DFT results

compound; space group; system; functional; remark; result; experiment
LiAlSe2; I-42d; -; G₀W₀@r2SCAN (with r2SCAN's spin-orbit coupling added); -; "calculated direct QP gap (G₀W₀+SOC) 4.78 eV; calculated energy difference between the lowest direct and fundamental quasiparticle gaps (G₀W₀ including spin–orbit coupling) 0.00 eV"; -
AlSi3C3N; P3m1; -; HSE06; -; magnetization M 0.00 μB/atom; -
kawazulite (Bi2Te2Se); -; -; r2SCAN+rVV10; -; volume per atom 33.1 Å3/atom; -
Dy3PbB; Pm-3m, #221; -; r2SCAN; 4f moments left out; magnetization M 0.00 μB/atom; -
Ruddlesden–Popper Sr3V2O7; I4/mmm; -; r2SCAN; -; "density 5.33 g/cc; E_compound − E_competing phases -1 meV/atom; cohesive energy 5.93 eV per atom; density of states at the Fermi level 0.22 per eV per atom"; -
Au2Zn3; Cmcm; (110) surface; r2SCAN+rVV10; -; surface energy γ 1.10 J/m²; -
AgScS2; R-3m, #166; -; HSE06; -; calculated min. direct gap 2.93 eV; -
Ga4O3(AsO4)2; P1, #1; -; HSE06; -; calculated min. direct gap 4.21 eV; -
Cs2NiO2; I4/mmm, #139; -; r2SCAN+U; -; volume per atom 26.3 Å3/atom; -
Ba2GeAs2P2; I212121, #24; temperature: 300; Boltzmann equation in r2SCAN; -; "average κL at room temperature (BTE, r2SCAN) 1.29 W/m·K; lattice thermal conductivity along the least conductive direction at room temperature (BTE, r2SCAN) 1.05 W/m·K; highest-to-lowest directional ratio of lattice thermal conductivity κl at room temperature obtained by solving the BTE with r2SCAN force constants 1.55; mean relative phonon linewidth at room temperature (BTE, r2SCAN) 2.44 %; Wigner coherence term as a fraction of the total lattice thermal conductivity at room temperature (r2SCAN, Boltzmann transport) 12.79 %"; -
Zn10Si9As12P4Te4; I-4, #82; -; r2SCANh; -; calculated band gap 1.96 eV; -
Y2Bi2O7; P21, #4; -; r2SCAN; -; "largest squared coupling factor of the longitudinal thickness mode 7.3 %; maximum longitudinal piezoelectric strain coefficient 11.4 pC/N; largest e33 over all crystal orientations 1.80 C/m²; maximum effective transverse piezoelectric coefficient e31,f 0.80 C/m²; highest longitudinal piezoelectric g constant 48.1 mV m/N; (e31,f²/ε)_max 3.3 GPa"; -
In2MoS2; P63/mmc; -; rVV10; -; "density 5.65 g/cc; E_compound − E_competing phases 48 meV/atom; density of states at the Fermi level 0.32 per eV per atom"; -
Cs2Mg3W4O16; I-42d, #122; -; r2SCAN+U; -; "density 4.64 g/cc; E_compound − E_competing phases 77 meV/atom"; -
Tb5YN4; P-3m1, #164; -; r2SCAN; "4f moments left out; the magnetic order is undecided"; magnetization M 0.12 μB/atom; -
Ag2MgGeTe4; I-4, #82; -; strained cells' levels (r2SCAN, without spin-orbit coupling); -; deformation potential constant for holes 1.8 eV; -
CdZn(CN2)2; I212121, #24; wavelength: 248, thickness: 2000, diameter: 50, bias: 3, gap: HSE06, bands: semilocal; a photodiode's simulation (drift-diffusion, with HSE06's gap and AMSET on r2SCAN's bands); -; "photodiode f_3dB 0.72 GHz; photodiode quantum efficiency (QE) at 248 nm 99 %; bandwidth-efficiency product 0.72 GHz; photocurrent density at saturation 74.1 A/cm²"; -
Y3Au3Bi4; R3m; -; r2SCAN+rVV10; -; enthalpy of formation -0.69 eV per atom; -
Mn2V3F10; C2/m; -; r2SCAN+U; -; "shear elastic modulus 19.6 GPa; Young's modulus of elasticity 51.5 GPa"; -
HgO; P63/mmc; -; HSE06; without spin-orbit coupling; calculated band gap 0.00 eV; HgO (Pnma): band gap = 1.9 eV (powder)
CrMo8O27; Ama2; -; r2SCAN+U, at 0 K, by one route; -; spontaneous polarization Ps 66.8 μC/cm2; -
BaSi2; I41/amd, #141; -; r2SCAN+rVV10; -; "shear elastic modulus 23 GPa; Young's modulus of elasticity 60 GPa"; -
Zn2InPSe2; P3m1, #156; -; DD-r2SCANH with spin-orbit coupling; -; energy by which the lowest direct gap exceeds the band gap with the DD-r2SCANH functional 0.00 eV; -
Rb2Mo3O9(SeO3); P31c; -; r2SCAN; -; magnetization M 0.00 μB/atom; -